First-principles data

| crystal | space group | experimental value | functional | volume [Å³/atom] |
|---|---|---|---|---|
| CsPbCl3 | Fddd | CsPbCl3 (Pm-3m): volume = 35.22 Å³/atom (diffraction) | r2SCAN+rVV10 | 40 |